First-principles data

PET-OMAD-S (machine-learned potential) predicts that Hg3Bi3Te5Se [Cm] (remark: doubtful: the cells may differ in a second way, such as a distortion that only some of them made, so their differences needn't come from the stated change) has a bulk modulus of 45 GPa.

DFT (LDA) predicts that Sc2Ni9Ga [P4/mmm, #123] (+2.4% biaxial (001) strain at constant perpendicular cell length) (remark: doubtful) has a strain energy of 15.97 meV atom⁻¹ and a mean in-plane normal stress in the tension-positive convention of 8.826 GPa.

MS2 gives Zr4GaSiC2 [P-6m2, #187] (remark: doubtful: it includes the strain energy of another functional's geometry) an E_f of -0.80 eV per atom.

DFT-r2SCAN predicts that TiCo4Pt3 [I4/mmm, #139] (9 GPa) (remark: doubtful) has a spin polarization around the Fermi energy of -44.72 %.

PET-OMat-S+D3(BJ) (machine-learned potential) gives C8H10N2O3 [Cc] (at 2 GPa) a wavenumber of the lowest-lying optical phonon at the Brillouin zone centre (negative if imaginary) of -188.0 cm-1.

MACE-MPA-0 (machine-learned potential) gives Ba4SrO5 [I4/m] (remark: without LO-TO splitting) a highest optical phonon frequency at Γ of 285 cm-1.

rev-vdW-DF2 predicts that TiOCl [Pmmn, #59] (uniaxially strained by -1.5% along [010]) has an atomic volume of 16.0 Å³ per atom. Experimentally, unstrained TiOCl (Pmmn) has a volume of 17.06 Å³/atom (diffraction).

DFT-HSE06 predicts that Nb4V4Ru4Al3Ga [P-43m, #215] has a highest spin moment of any atom of 2.455 μ_B.

PBEsol+D3(BJ) predicts that antifluorite Mg2C (uniaxially strained by -1% along [111]) has a strain energy of 0.704 meV atom⁻¹ and a uniaxial stress σ (positive in tension) of -1.697 GPa.

DFT-PBEsol gives anatase TiO2 (uniaxially strained by -1.5% along [100]) an atomic volume of 11.4 Å³ per atom. Experimentally, unstrained TiO2 (I41/amd) has a volume of 11.36 Å³/atom (diffraction).

HSE12s gives FeIr6Cu [P4/mmm, #123] (uniaxially strained by -1.2% along [110]) a theoretical E_gap of 0.00 eV.

DFT-r2SCAN gives MgAl2P2 [P63/mmc] (on the lattice of MgIn2P2) a modulus of rigidity (Hill average) of 25.39 GPa, a VRH-averaged elastic modulus E of 62.19 GPa, a single-crystal elastic constant C11 of 84.07 GPa, a single-crystal elastic constant C12 of 28.81 GPa, a single-crystal elastic constant C13 of 4.15 GPa and a single-crystal elastic constant C33 of 96.91 GPa.

OFR2 gives L12 Fe3Ga [Pm-3m, #221] (uniaxially strained by +1% along [110]) a D(E) averaged from about 0.2 eV below to about 0.2 eV above EF of 0.438 states/eV per atom, a Fermi velocity averaged over the Fermi surface of 3.020 10⁵ m/s, a spin polarization around the Fermi energy of -34.36 %, a highest spin moment of any atom of 2.411 μ_B, a strain energy of 0.471 meV atom⁻¹ and a uniaxial stress σ (positive in tension) of 1.141 GPa. In experiments on unstrained Fe3Ga (Fm-3m), the ordered moment is 2.5 μB (for Fe).

DFT-r2SCAN gives CdFeC2O6 [R-3, #148] (FM) a lattice parameter a of 4.813 Å, a unit-cell parameter c of 15.72 Å, a D_calc of 4.556 g cm⁻³ and an average nearest-neighbor distance of 1.472 Å.

r²SCAN+D3(BJ) gives Ti2Cu3 [P4/nmm, #129] a net magnetic moment μ of 0.08 μB per atom.

DFT-HSE06 gives Rb3KZn2Pb2 [Pm, #6] a theoretical Eg^dir of 0.721 eV.

TM gives Ti2CrRu [Fm-3m, #225] an E_f of -0.33 eV per atom.

MACE-MPA-0 (machine-learned potential) gives Pt7Cu [Fm-3m] an atomic volume of 15.2 Å³ per atom. As measured, it has a volume of 14.77 Å³/atom (diffraction).

SOGGA predicts that Sr2SiGeH12 [R-3m, #166] has an electron effective mass m* of 0.29 m₀.

PBEsol+DMFT predicts that Ti3Sn [Pm-3m, #221] has a maximum long-time d-shell magnetic moment in the paramagnetic phase of 0.374 μ_B, a maximum equal-time d-shell moment of 1.699 μ_B and an effective mass enhancement of 1.347.

DFT-PBEsol predicts that La2PdCuSb2O2 [P-4m2, #115] has an atomic volume of 19.6 Å³ per atom.

DFT-r2SCAN predicts that Ag3Mn3VSe8 [R-3m] has a D(E) averaged from about 0.4 eV below to about 0.4 eV above EF of 0.371 states/eV per atom, a spin polarization around the Fermi energy of 91.73 %, a modulus of rigidity (Hill average) of 16.70 GPa, a VRH-averaged elastic modulus E of 45.97 GPa, a single-crystal elastic constant C11 of 99.02 GPa and a single-crystal elastic constant C12 of 44.00 GPa.

DFT (LDA) gives CaFeSb2O6 [R3, #146] a net magnetic moment μ of 0.40 μB per atom.

PET-MAD-S 1.6+D3(BJ) (machine-learned potential) predicts that Te [P3121, #152] (strained +1.8% in shear between [11-20] and [1-100]) has a strain energy of 0.428 meV atom⁻¹ and a tangential stress of 0.178 GPa.